rVV10 gives PbHgS2 (space group Amm2, orthorhombic) a cell volume per atom of 25.7 Å^3/atom. SG4 predicts that Cd2Pb2AsP2Sb (space group C2, monoclinic) has a cell volume per atom of 29.2 Å^3/atom. MS0 gives BC8 Si (pressurized to 1.5 GPa) a cell volume per atom of 18.0 Å^3/atom. In the lab, Si (Ia-3) at ambient pressure shows a volume of 18.26 Å³/atom (diffraction). PBEsol+SOC predicts that cubic SnTe has a cell volume per atom of 31.0 Å^3/atom. In experiments on SnTe (Fm-3m), the volume is 31.11 Å³/atom (diffraction). r²SCAN+rVV10 gives Si3Te4 (space group R-3m, rhombohedral) a cell volume per atom of 25.5 Å^3/atom. rev-vdW-DF2 gives ScZrRh2 (space group Fm-3m) a cell volume per atom of 17.1 Å^3/atom. PET-MAD-S 1.6 (machine-learned potential) predicts that InAlAsSb (space group Pmm2, orthorhombic) (under biaxial strain of -3.6% in the (100) plane) has a cell volume per atom of 27.4 Å^3/atom. DFT-r2SCAN gives Mg2CdHgTe4 (space group P3m1, trigonal) (under biaxial strain of -2% in the (0001) plane) a cell volume per atom of 33.8 Å^3/atom. DFT (LDA) gives BaCa3Pb8 (space group R32, rhombohedral) a cell volume per atom of 35.1 Å^3/atom. HSE06+D3 gives SO2Cl2 (space group Fdd2, orthorhombic) (pressurized to 6 GPa) a cell volume per atom of 16.8 Å^3/atom. r²SCAN+rVV10 gives AlBN2 (space group Pm, monoclinic) (under biaxial strain of +1.5% in the (100) plane) a cell volume per atom of 9.6 Å^3/atom. DFT-PBEsol gives PbZrP2O8 (space group P-3m1, trigonal) a cell volume per atom of 14.1 Å^3/atom. r²SCAN+SOC predicts that CrAs2 (space group C2/m, monoclinic) has a cell volume per atom of 15.1 Å^3/atom. mBEEF gives SnSi5 (space group P3m1, trigonal) (under biaxial strain of -1.5% in the (0001) plane) a cell volume per atom of 21.6 Å^3/atom. r²SCAN+D3(BJ) predicts that AlTe (space group R3m, rhombohedral) (pressurized to 6 GPa) has a cell volume per atom of 26.9 Å^3/atom. DFT-r2SCAN predicts that TiSi2C3 (space group P3m1) (-3% uniaxial strain along [0001]) has a cell volume per atom of 11.0 Å^3/atom. LAK predicts that PbSn3Se2S2 (space group Cmmm, orthorhombic) has a cell volume per atom of 28.4 Å^3/atom. DFT-PBEsol predicts that Ba2Se2S (space group P-1, triclinic) has a cell volume per atom of 31.6 Å^3/atom. DFT (LDA) gives Sn2Ge7Si3 (space group P3m1, trigonal) a cell volume per atom of 23.3 Å^3/atom. DFT-PBEsol predicts that Sc3Se2S (space group Immm, orthorhombic) (-1% uniaxial strain parallel to [001]) has a cell volume per atom of 18.7 Å^3/atom. OFR2 gives Ti2Co3NiAl6 (space group I4mm, tetragonal) (pressurized to 1.5 GPa) a cell volume per atom of 12.7 Å^3/atom. DFT-PBEsol gives GaB2P2Sb (space group P3m1) (at 5 GPa) a cell volume per atom of 15.8 Å^3/atom. DFT-PBEsol predicts that CsKCl2 (space group R-3m) has a cell volume per atom of 52.7 Å^3/atom. DFT-r2SCAN predicts that LaIr3Pt2 (space group P6/mmm, hexagonal) has a cell volume per atom of 18.1 Å^3/atom. DFT-r2SCAN gives Ba3W2N6 (space group I4/mmm, tetragonal) a cell volume per atom of 16.7 Å^3/atom. SevenNet-l3i5+D3(BJ) (machine-learned potential) gives CuAu-ordered CuInS2 (under biaxial strain of +3% in the (110) plane) a cell volume per atom of 21.2 Å^3/atom. Experiment gives unstrained CuInS2 (I-42d) a volume of 21.22 Å³/atom (diffraction). HSE06+D3 gives Ir4S3OCl4 (space group P3m1, trigonal) a cell volume per atom of 18.8 Å^3/atom. DFT-r2SCAN predicts that Mn2Co3Al (space group Cmmm) (+0.75% biaxial strain in the (100) plane) has a cell volume per atom of 11.5 Å^3/atom. OFR2 predicts that NiAuAl2 (space group P3m1, trigonal) has a cell volume per atom of 14.6 Å^3/atom. rVV10 predicts that CTe2 (space group Pa-3) has a cell volume per atom of 35.0 Å^3/atom. CAM-B3LYP predicts that CsRb2BiF6 (space group R3) has a cell volume per atom of 23.4 Å^3/atom. DFT-r2SCAN gives V2NbCN2 (space group Imm2) a cell volume per atom of 10.3 Å^3/atom.